DFT results

Experiment gives ZnTe (F-43m) a volume of 28.22 Å³/atom (diffraction). We ran r2SCAN+rVV10 on zinc telluride (space group R-3m) and found that its volume is 28 Å³ per atom.

We ran r2SCAN+D3(BJ) on La3H2FCl6 (space group Cm) and found that its volume is 23 Å³ per atom.

We ran GFN1-xTB (tight binding) on BAl3P3As (space group Pmm2) and found that its elastic Debye temperature is 459.9 K.

When SrGaTaSe5 (strontium gallium tantalum selenide) (space group C2/c) is calculated with r2SCAN+D3(BJ), the formation energy is -1.1 eV per atom.

We ran hybrid DFT (HSE06) on Hg4MgS4Te (space group Imm2) (remark: doubtful) and found that its hole mass (harmonic mean over directions) is 0.165 m_e.

When Zr2CoAs4 (zirconium cobalt arsenide) (space group P-4m2) is calculated with DFT-PBEsol, the lowest optical phonon at the zone centre (negative if imaginary) is 87.98 cm⁻¹.

We ran r2SCAN-L on YCu3B2 (yttrium copper boride) (space group P6/mmm) and found that its formation energy is 0.0 eV per atom.

We ran PET-OMAD-S (machine-learned potential) on SbAsN6 (space group R3) and found that its volume is 12 Å³ per atom.

When YAg2Al (space group P63/mmc) is calculated with vdW-DF (remark: doubtful: it includes the strain energy of another functional's geometry), the formation energy is -0.3 eV per atom.

When Cd3SeSTe (space group C222_1) is calculated with Stillinger-Weber (force field), the transverse speed of sound in a polycrystal is 2.234 km/s and the elastic Debye temperature is 241.8 K.

Experiment gives Sr2FeO3 (phase not stated) an ordered moment of 3.1 μB (for Fe). When Sr2FeO3 (strontium iron oxide) (space group Immm) is calculated with hybrid DFT (HSE06), the largest spin moment on one atom is 3.537 μB.

When Hf2PtNiGe2 (hafnium platinum nickel germanide) (space group R3m) is calculated with CAM-B3LYP (remark: without LO-TO splitting), the highest zone-center phonon frequency is 249 cm⁻¹.

We ran DFT (r2SCAN) on Mn2CoGe (manganese cobalt germanide) (space group F-43m) (-2% (001) biaxial strain) (remark: doubtful: the run may have ended in a false, metastable or unconverged electronic or spin state) and found that its density is 7.622 g/cm³, its mean distance to the nearest neighbour is 2.577 Å and its strain normal to the (001) plane is 3.954 %.

When AgCd2GaTe4 (silver cadmium gallium telluride) (space group I-42m) (+1% (001) biaxial strain) is calculated with hybrid DFT (HSE06) (remark: without LO-TO splitting), the highest zone-center phonon frequency is 197 cm⁻¹.

We ran DFT (r2SCAN) on Cs2Sn2Cl5I (space group Amm2) ((001) in-plane biaxial strain of +2%, no out-of-plane cell relaxation) and found that its energy relative to the unstrained cell is 4.614 meV/atom and its mean in-plane stress, positive in tension is 0.924 GPa.

When Mg3Sc4Ru intermetallic (space group P4/mmm) is calculated with DFT-PBEsol, the elastic constant C33 is 63.17 GPa, the elastic constant C44 is 52.56 GPa, the Poisson's ratio (Hill average) is 0.266, the longitudinal speed of sound in a polycrystal is 5.547 km/s, the transverse speed of sound in a polycrystal is 3.131 km/s and the elastic Debye temperature is 374.6 K.